Simulation summary

Q: What does DFT (PBE) give for MnFeCo (I4mm) (remark: doubtful)?
A: The net magnetic moment μ is 0.46 μB per atom.

Q: What does DFT (PBEsol) give for HfZr3S8 (Amm2)?
A: The mean atomic volume is 19.9 Å³/atom.

Q: What does DFT (PBEsol) give for CdZnW$_{2}$O$_{8}$ (P2) (uniaxial [010] strain of +3%)?
A: The harmonic mean of the directional hole effective masses is 1.051 mₑ, the strain energy is 2.972 meV atom⁻¹ and the uniaxial stress (+ tensile, − compressive) is 2.793 GPa.

Q: What does rigid-ion Morse (force field) give for CaZn$_{3}$O$_{4}$ (Amm2)?
A: The lowest optical phonon frequency at Γ (imaginary shown as negative) is 76.89 cm-1.

Task: estimate the SevenNet-0 (machine-learned potential) result for HfTa$_{2}$C$_{3}$ (P$\bar{3}$m1) (uniaxial [1$\bar{1}$00] strain of -1.5%).
Answer: mean atomic volume 11.6 Å³/atom

Task: estimate the DFT-LDA result for Ti (P6/mmm) (+3% biaxial strain in the (10-10) plane, other dimensions held).
Answer: calculated VBM–CBM gap 0.00 eV
Experiment gives unstrained Ti (P63/mmc) a band gap of 0 eV (a metal, no gap).

Task: estimate the GLLB-SC result for GaAl$_{3}$O$_{6}$ (Cm) (uniaxial [001] strain of +1.6%).
Answer: electron effective mass m* 0.40 mₑ

Q: What does MACE-MPA-0 (machine-learned potential) give for CdGe$_{2}$SiS$_{5}$ (Cm)?
A: The mean atomic volume is 21.9 Å³/atom.

Task: estimate the TPSS result for ZrHfSiGe (Pmmm) (remark: doubtful: it includes the strain energy of another functional's geometry).
Answer: formation enthalpy -0.57 eV/atom

Q: What does mBJ give for ZnCoF$_{4}$ (Cmmm)?
A: The electron effective mass m* is 0.59 mₑ.

Task: estimate the PBE+D3 result for Li2N2S3O3 (C2) (+2% uniaxial strain along [100], other dimensions held).
Answer: electron effective mass m* 1.32 mₑ

Q: What does r2SCAN meta-GGA give for Hf$_{3}$Ni$_{2}$Si$_{3}$ (Cmcm)?
A: The length of lattice vector a is 3.820 Å, the unit cell dimension b is 9.790 Å, the cell parameter along the c axis is 12.85 Å, the density is 10.19 g/cm^3, the mean nearest-neighbour distance is 2.441 Å and the shortest bond length from Ni to its first coordination sphere is 2.263 Å.
Experiment gives it a = 3.831, b = 9.862, c = 13.003 Å (diffraction, on the paper's own axes) and a density of 9.97 g/cm³ (orthorhombic, X-ray density, X-ray diffraction).

Task: estimate the GW (G₀W₀@PBE) result for cubic KCdF3 (Pm-3m) (at 6 GPa).
Answer: calculated minimum vertical band gap 8.546 eV

Q: What does DFT (PBE) give for ZnAl (R$\bar{3}$m) (under biaxial strain of +3% in the (0001) plane)?
A: The strain along the (0001) plane normal is -2.944 %.

Q: What does MACE-MPA-0 (machine-learned potential) give for Ge$_{2}$C (P3m1)?
A: The mean atomic volume is 15.3 Å³/atom.

Q: What does rigid-ion Morse (force field) give for hexagonal GeO$_{2}$ ([1$\bar{1}$00] axis strained by +1.5%, remaining dimensions unchanged)?
A: The strain energy is 0.604 meV atom⁻¹ and the uniaxial stress (+ tensile, − compressive) is 0.802 GPa.

Task: estimate the PET-OMAD-S (machine-learned potential) result for Hf$_{2}$CSi (Pmmn).
Answer: mean atomic volume 15.3 Å³/atom

Task: estimate the DFT (PBE) result for Pd$_{3}$Ni$_{3}$Sn$_{2}$ (Pmm2).
Answer: density of states within about 0.2 eV of the Fermi energy 0.625 states/eV per atom

Task: estimate the DFT (PBE) result for Li$_{2}$CdPb (Fm$\bar{3}$m).
Answer: density of states within about 0.2 eV of the Fermi energy 0.324 states/eV per atom

Task: estimate the DFT (PBEsol) result for TiNb$_{3}$Co$_{8}$ (P$\bar{4}$m2).
Answer: density of states within about 0.4 eV of the Fermi energy 1.475 states/eV per atom

Q: What does r2SCAN meta-GGA give for Hf$_{3}$Zr$_{2}$N$_{5}$ (R$\bar{3}$m)?
A: The density of states within about 0.2 eV of the Fermi energy is 0.319 states/eV per atom.

Task: estimate the PET-OMAD-S (machine-learned potential) result for ZrSi2O6 (C2) (-2% uniaxial strain along [100]).
Answer: strain energy 1.049 meV atom⁻¹ and uniaxial stress (+ tensile, − compressive) -1.097 GPa

Q: What does DFT-LDA give for half-Heusler NbCoSb (F-43m) (+1.6% biaxial strain in the (001) plane) (remark: doubtful: the average over energy may be far from the value at the Fermi level itself, and can even change the other way)?
A: The density of states within about 0.2 eV of the Fermi energy is 1.526 states/eV per atom.

Task: estimate the DFT (PBE) result for TiWAlC (P63mc) (remark: doubtful: it includes the strain energy of another functional's geometry).
Answer: relative energy vs. P$\bar{3}$m1 ordering -86.04 meV atom⁻¹

Task: estimate the PET-OMat-S (machine-learned potential) result for FePdNi$_{6}$ (P4/mmm).
Answer: elastic constant C$_{44}$ 117.5 GPa, VRH Poisson's ratio 0.300, longitudinal sound speed in the polycrystalline material 5.700 km s⁻¹, polycrystalline shear wave velocity 3.049 km s⁻¹ and Debye temperature Θ$_{D}$ from the average sound velocity 449.2 K

Q: What does DFT-LDA give for InSbSTe$_{2}$ (R3m)?
A: The calculated VBM–CBM gap is 0.00 eV.

Task: estimate the HSE06 hybrid DFT result for a two-dimensional crystal of V$_{2}$Se$_{3}$Te (remark: doubtful).
Answer: electron affinity χ 5.00 eV

Task: estimate the r2SCAN meta-GGA result for HfTi$_{3}$O$_{8}$ (C2/m) (+3.6% [001]/[010] shear strain) (remark: doubtful).
Answer: electron effective mass m* 0.99 mₑ

Q: What does AM05 give for Y3Ga2Al3N8 (Pm) (remark: doubtful: it includes the strain energy of another functional's geometry)?
A: The formation enthalpy is -1.05 eV/atom.

Q: What does DFT (PBEsol) give for Sr$_{3}$HfTiO$_{7}$ (I4mm) ([100] axis strained by +2.4%, remaining dimensions unchanged)?
A: The strain energy is 6.500 meV atom⁻¹ and the uniaxial stress (+ tensile, − compressive) is 6.410 GPa.

Task: estimate the DFT (PBEsol) result for Sn$_{2}$Ge$_{3}$Si$_{3}$ (Cm) (uniaxial [100] strain of -1%).
Answer: mean atomic volume 24.1 Å³/atom

Task: estimate the r2SCAN meta-GGA result for Ti$_{2}$NbCN$_{2}$ (Amm2).
Answer: mean atomic volume 10.1 Å³/atom